Calculated properties

We ran DFT-PBE on an isolated sheet of Sb2Te3 (biaxial strain ε∥ = +2%) and found that its mean nearest-neighbour distance is 3.073 angstrom, its thickness d from the bottommost to the topmost atom is 7.270 angstrom, its d_min(Sb–first shell) is 3.038 angstrom and its maximum distance from Sb to its first-shell neighbors is 3.210 angstrom.
When VTaSe4 (P-6m2, no. 187) (spin-polarized, FM) is calculated with DFT-r2SCAN, the computed bandgap energy is 0.00 eV.
We ran RPBE on BaMg2P2 (P-3m1, no. 164) and found that its computed bandgap energy is 1.23 eV.
When Ru (P63/mmc) is measured, the volume is 13.57 Å³/atom (diffraction). We ran DFT-PBE on Ru (Fm-3m) and found that its volume per atom is 13.8 Å^3/atom.